DFT results

| Crystal | Symmetry | System | Functional | Remark | Result | experiment |
|---|---|---|---|---|---|---|
| Ga7P6As | No. 160 | point defect Ge(Ga) (site 6 of 7), 1 in every 21 substituted | DFT (PBEsol) | doubtful: it relaxed to a cell whose proportions differ from the given one's by over 8% | net spin magnetisation per cell 0.240 μ_B; highest spin moment of any atom 0.035 μ_B | - |
| La5Si2Sb | No. 69 | - | DFT-LDA | - | DOS within ~0.4 eV of EF 1.130 states/eV per atom | - |
| Mg4IrZn | I4/mcm | Pt substituting for Ir, 1 in 8 | MACE-MPA-0 (machine-learned potential) | - | energy of substitution -0.85 eV | - |
| Sn3GeSSe7 | No. 156 | neutral point defect S(Sn) (site 3 of 3), 48-atom supercell, elemental reference states | SCAN+rVV10 | doubtful: it includes the strain energy of another functional's geometry | energy of formation 2.30 eV | - |
| AuCu3 | No. 194 | point defect Ag(Cu), 1 in every 18 substituted | r²SCAN+SOC | - | DOS within ~0.4 eV of EF 0.309 states/eV per atom | - |
| chromium diarsenide(100) surface | No. 12 | 3.8 Å thin film | DFT (PBEsol) | - | net spin moment 0.64 μ_B/atom | - |
| ScPd2Ni | No. 123 | neutral point defect Pd(Sc), 32-atom supercell, elemental reference states | DFT-LDA | doubtful: it includes the strain energy of another functional's geometry | energy of formation 3.49 eV | - |
| TaRuCo | P63/mmc | - | BEEF-vdW | - | theoretical band-gap energy 0.00 eV | - |
| Y2IrSi | No. 38 | - | HSE06 hybrid DFT | doubtful: it includes the strain energy of another functional's geometry | E_form -0.96 eV per atom | - |
| hafnium trisulfide | No. 11 | point defect Lu(Hf), 1 in every 8 substituted | HSE06+D3(BJ) | - | theoretical widest band gap in the vicinity of the Fermi level 1.745 eV; theoretical E_gap (HOMO-LUMO) 0.000 eV | undoped HfS3 (ZrSe3 type, P21/m): optical gap = 1.95 eV (diffuse reflectance spectroscopy) |
| Ti3W3Al2(10-10) surface | No. 155 | 4.1 Å thin film | SevenNet-l3i5 (machine-learned potential) | - | E_surf 2.32 J m⁻² | - |
| B4PAsSb2 | No. 25 | point defect Te(As), 1 in every 8 substituted | r2SCAN meta-GGA | doubtful | energy of substitution 1.93 eV | - |
| UCuBi2 | P4/nmm | - | HSE06 hybrid DFT | not the ground state | theoretical band-gap energy 0.00 eV | - |
| MgPd4Zn2Ga | No. 123 | neutral point defect Vac(Pd), supercell size: 32 atoms | v2-sregTM | - | DOS within ~0.4 eV of EF 0.329 states/eV per atom | - |
| MoNi4 | I4/m | (100) surface, 11.3 Å film | HSE06 hybrid DFT | - | theoretical band-gap energy 0.00 eV | bulk MoNi4 (I4/m): band gap = 0 eV (metallic, no gap) |
| Hf2ZrFe4Ge4 | No. 12 | neutral point defect Zr(Hf), supercell size: 33 atoms | r2SCAN meta-GGA | doubtful: the cells may differ in a second way, such as a distortion that only some of them made, so their differences needn't come from the stated change | DOS within ~0.4 eV of EF 0.500 states/eV per atom; DOS spin polarization near EF -33.57 % | - |
| Zr2Ni3CuGa2 | No. 156 | - | SevenNet-0 (machine-learned potential) | - | B0 150 GPa | - |
| half-Heusler TaCoSn | - | point defect P(Sn), 1 in every 8 substituted | DFT (PBEsol) | doubtful: the moment doesn't fit the electron count, so bands are partly filled on this k-mesh | net spin magnetisation per cell 0.720 μ_B; highest spin moment of any atom 0.076 μ_B | - |
| Fr2RbNbTe4 | No. 121 | - | DFT (PBEsol) | - | effective mass of electrons 0.76 mₑ | - |
| 6H-barium ruthenate | - | point defect Mn(Ru) (site 2 of 2), 1 in every 6 substituted | HSE06 hybrid DFT | - | highest spin moment of any atom 2.800 μ_B | - |
| scheelite-type UGeO4 | - | neutral point defect Vac(Ge), 24-atom supercell, elemental reference states | DFT (PBEsol) | - | energy of formation -0.05 eV | - |
| Nb2W2MoC5 | P3m1 | neutral W vacancy (site 1 of 2), 40-atom cell | DFT (PBEsol) | - | DOS within ~0.4 eV of EF 0.445 states/eV per atom | - |
| CrRh2 | No. 194 | - | HSE06 hybrid DFT | - | theoretical band-gap energy 0.00 eV | - |
| chalcopyrite CuAlSe2 | I-42d | Ni substituting for Cu, 10% Ni | DFT-LDA | - | net spin magnetisation per cell 1 μ_B; highest spin moment of any atom 0.797 μ_B | - |